Calculated properties

Crystal; Space group; System; expt.; Theory; Remark; Result
ordered MgS0.5Te0.5; #160; neutral interstitial Cu atom, 64 atoms/cell; -; SCAN; -; "calculated largest spacing between adjacent energy levels near the Fermi level 1.956 eV; calculated ε(lowest unoccupied) − ε(highest occupied) 0.000 eV"
ε-InSe; P-6m2; sheet, 2 layers; -; rev-vdW-DF2; -; electron effective mass 0.15 m0
SrRh6SbAs3; #187; -; -; MS-B86bl; -; DOS within ~0.4 eV of EF 0.490 states/eV per atom
PuBi; Fm-3m; -; -; DFT (PBEsol); not the ground state; volume 31.3 A^3/atom
CaTi2O4; #63; Y at the Ca position, 1 out of 6; -; DFT (r2SCAN); -; "unit-cell parameter a 3.093 Å; b-axis lattice constant 9.674 Å; unit-cell parameter c 10.03 Å; average distance from the dopant site to its 6 nearest neighbors 2.311 Å; ΔV_atom/V_atom 0.371 %"
YRhBi2; #129; -; -; r2SCAN+SOC; -; DOS within ~0.2 eV of EF 0.691 states/eV per atom
β-HgS; -; Te at the Hg position, 1 out of 16; -; hybrid DFT (HSE06); -; calculated ε(lowest unoccupied) − ε(highest occupied) 0.439 eV
BaIrPdO6; #149; -; -; DFT (PBEsol); -; volume 14.9 A^3/atom
ordered Cd0.8Zn0.2S; #44; -; -; SG4; -; calculated direct gap Eg,dir 1.127 eV
Cs2NiP2S6; #14; neutral P vacancy, 44 atoms/cell; -; r2SCAN50; -; "calculated largest spacing between adjacent energy levels near the Fermi level 5.420 eV; calculated ε(lowest unoccupied) − ε(highest occupied) 5.420 eV; total spin magnetic moment of the cell 5 Bohr magnetons; highest spin moment of any atom 1.779 Bohr magnetons"
TaNbSbO7F; #38; -; -; hybrid DFT (HSE06); -; "volumetric mass density 6.677 g cm⁻³; average distance from each atom to its closest neighbor 1.956 Å; unit-cell parameter a 3.809 Å; b-axis lattice constant 6.427 Å; unit-cell parameter c 10.70 Å; mean Nb–neighbor distance (7 nearest neighbors) 2.025 Å"
TiAl6; C2/m; (100) surface, 14.2 Å film; -; DFT (LDA); -; electron work function 4.04 eV
(100) tetragonal AgTaO3 surface; -; d_slab = 5.5 Å; -; hybrid DFT (HSE06); -; valence band maximum below the vacuum level 6.95 eV
GdF3; #62; -; a = 6.576, b = 6.99, c = 4.395 Å (295 K, powder XRD, on the paper's own axes), density 7 g/cm³ (293 K); DFT (PBEsol); -; "unit-cell parameter a 6.512 Å; b-axis lattice constant 6.955 Å; unit-cell parameter c 4.376 Å; volumetric mass density 7.180 g cm⁻³; average distance from each atom to its closest neighbor 2.330 Å; minimum nearest-neighbour distance 2.328 Å"
(111) Mn3Rh surface; #221; d_slab = 4.1 Å; -; DFT (r2SCAN); -; electron work function 5.02 eV
Sr3Al2Ge2; -; (010)-oriented film, thickness ≈ 7 Å, Sn substituted for the outermost Al; -; AM05; -; calculated energy gap 0.00 eV
B2 BaTe; -; As at the Te position, 1 out of 16; -; DFT (PBEsol); doubtful: the moment doesn't fit the electron count, so bands are partly filled on this k-mesh; "total spin magnetic moment of the cell 0.778 Bohr magnetons; highest spin moment of any atom 0.326 Bohr magnetons"
AgCu3; #166; -; -; DFT (PBEsol); -; min. optical phonon freq. at Γ (imag. as negative) 37.92 cm^-1
Ga7N3Sb3As; #1; -; -; hybrid DFT (HSE06); -; formation energy referenced to the R3 phases of Ga7N3As4 and Ga7N3Sb4 13.30 meV/atom
Gd2ZnO4; C2/m; -; -; PBEsol+SOC; doubtful; "highest spin moment of any atom 6.737 Bohr magnetons; maximum magnitude of the site-projected orbital moment 0.016 Bohr magnetons"
(0001) PuCl3 surface; #176; d_slab = 8.3 Å; -; DFT (r2SCAN); doubtful; "DOS within ~0.2 eV of EF 1.206 states/eV per atom; spin polarisation in the vicinity of the Fermi level 100 %"
Ta2Nb2HfC5; #12; -; -; TPSS; -; DOS within ~0.4 eV of EF 0.287 states/eV per atom
chalcopyrite CuBS2; -; Mo at the Cu position, 1 out of 10; -; DFT (PBEsol); -; ΔE_sub 3.38 eV
FrLiMgTe2; I-4m2; -; -; hybrid DFT (HSE06); -; "calculated direct gap Eg,dir 3.081 eV; reciprocal of the direction-averaged inverse hole effective mass 0.643 m0"